Calculated properties

PtOS in Cmmm | GGA-PBE | density of states within about 0.2 eV of the Fermi level 0.647 states/eV per atom
α-cristobalite SiO2 in P43212, at 2.5 GPa | non-SCC DFTB (tight binding) | volume 11.6 Å³ per atom [observed: SiO2 (P41212) at ambient pressure: volume 14.11 Å³/atom (10 K, diffraction)]
moschelite (HgI) | r²SCAN+D4 | volume 36.3 Å³ per atom [observed: volume 34.92 Å³/atom (150 K, diffraction)]
In4Se3S in P3m1 | vdW-DF-C09 | formation energy -0.54 eV per atom
hexagonal WN in No. 187, strained +5.4% in shear between [11-20] and [0001] | GGA-PBEsol | density of states within about 0.2 eV of the Fermi level 0.515 states/eV per atom | mean Fermi velocity 6.822 10⁵ m/s | energy relative to the unstrained cell 11.86 meV/atom | shear stress 6.748 GPa
NbTaSi2 in No. 38 | r²SCAN+rVV10 | theoretical band gap 0.00 eV
GaAs in P4/mmm | SCAN | volume 19.4 Å³ per atom [observed: GaAs (F-43m): volume 22.59 Å³/atom (diffraction)]
HfVO4 in No. 7 | GGA-PBEsol | lattice constant a 4.889 Å | lattice constant b 4.852 Å | lattice constant c 5.291 Å | density 7.814 g/cm³ | mean distance to the nearest neighbour 1.896 Å | β of the conventional cell 96.53 °
MgZnO2 in No. 156, +0.5% biaxial strain parallel to (0001) | LDA+U | energy relative to the unstrained cell 0.205 meV/atom | mean in-plane stress, positive in tension 0.947 GPa
Fe2Co5 in No. 139, -0.5% biaxial strain parallel to (001) | EAM (force field) | energy relative to the unstrained cell 0.198 meV/atom | mean in-plane stress, positive in tension -0.524 GPa
MgCdZnO3 in No. 8, +1.5% biaxial strain parallel to (001) | PBEsol+U | theoretical band gap 0.85 eV
W4Se7Te in No. 156, under biaxial strain of +3% in the (0001) plane, other dimensions fixed | PBE+D3(BJ) | mean electron effective mass 0.46 electron masses
PtSi in No. 221 | revPBE | density of states within about 0.2 eV of the Fermi level 0.329 states/eV per atom | mean Fermi velocity 9.850 10⁵ m/s
Sn2GeAs4 in No. 11 | PET-OMAD-S (machine-learned potential) | formation energy 0.19 eV per atom
AlB2-type VB2, +1.6% [1-100] uniaxial strain | GGA-PBE | lowest optical phonon at the zone centre (negative if imaginary) 450.4 cm⁻¹
VWCN in P3m1, on the lattice of NbWCN | LDA | density of states within about 0.2 eV of the Fermi level 0.202 states/eV per atom | mean Fermi velocity 2.497 10⁵ m/s